Simulation summary

We ran MACE-MPA-0 (machine-learned potential) on TaWMoRu in #216 (remark: without LO-TO splitting) and found that its highest-frequency Γ mode without LO–TO splitting is 214 cm⁻¹.
We ran MACE-MPA-0 (machine-learned potential) on Pb2ZrSnO6 in P4mm (remark: without LO-TO splitting) and found that its highest-frequency Γ mode without LO–TO splitting is 695 cm⁻¹.
When Cu2SnO4 in #227 is calculated with DFT (PBE) (remark: without LO-TO splitting), the highest-frequency Γ mode without LO–TO splitting is 556 cm⁻¹.
When Al3PAs2 in #156 (at 3 GPa) is calculated with DFT (PBEsol) (remark: without LO-TO splitting), the highest-frequency Γ mode without LO–TO splitting is 444 cm⁻¹.
When Pd4GeSi3 in Pm is calculated with PET-OMat-S (machine-learned potential) (remark: without LO-TO splitting), the highest-frequency Γ mode without LO–TO splitting is 351 cm⁻¹.
When WNiAl2 in Fm-3m is calculated with MACE-MPA-0 (machine-learned potential) (remark: without LO-TO splitting), the highest-frequency Γ mode without LO–TO splitting is 322 cm⁻¹.
When Zn3S2Te in #119 (-3% biaxial strain parallel to (001)) is calculated with Stillinger-Weber (force field) (remark: without LO-TO splitting), the highest-frequency Γ mode without LO–TO splitting is 455 cm⁻¹.
We ran DFT (PBEsol) on Sr2ZrTiO6 in I4/m (remark: without LO-TO splitting) and found that its highest-frequency Γ mode without LO–TO splitting is 807 cm⁻¹.
When hexagonal Ag2O (+1.5% biaxial strain parallel to (0001)) is calculated with r2SCAN meta-GGA (remark: without LO-TO splitting), the highest-frequency Γ mode without LO–TO splitting is 319 cm⁻¹. Experiment gives unstrained Ag2O (Pn-3m) a highest zone-centre phonon of 540 cm⁻¹ (powder, 300 K, far-infrared absorption).
When PbFCl-type ZrOS is calculated with r2SCAN meta-GGA (remark: without LO-TO splitting), the highest-frequency Γ mode without LO–TO splitting is 571 cm⁻¹.
We ran rev-vdW-DF2 on a sheet of SnGeSe2 (remark: without LO-TO splitting) and found that its highest-frequency Γ mode without LO–TO splitting is 212 cm⁻¹.
When WMo3S8 in #25 is calculated with PET-MAD-S 1.6+D3(BJ) (machine-learned potential) (remark: without LO-TO splitting), the highest-frequency Γ mode without LO–TO splitting is 443 cm⁻¹.
When SnGe2Si3N8 in C2 is calculated with PET-OMat-S (machine-learned potential) (remark: without LO-TO splitting), the highest-frequency Γ mode without LO–TO splitting is 922 cm⁻¹.
When TaSi4Ge5 in I-4m2 is calculated with SevenNet-0 (machine-learned potential) (remark: without LO-TO splitting), the highest-frequency Γ mode without LO–TO splitting is 341 cm⁻¹.
We ran PET-OMat-S (machine-learned potential) on SrFe2HfO6 in R32 (remark: without LO-TO splitting) and found that its highest-frequency Γ mode without LO–TO splitting is 700 cm⁻¹.
We ran SevenNet-l3i5 (machine-learned potential) on ZrFeP in #189 (remark: without LO-TO splitting) and found that its highest-frequency Γ mode without LO–TO splitting is 380 cm⁻¹.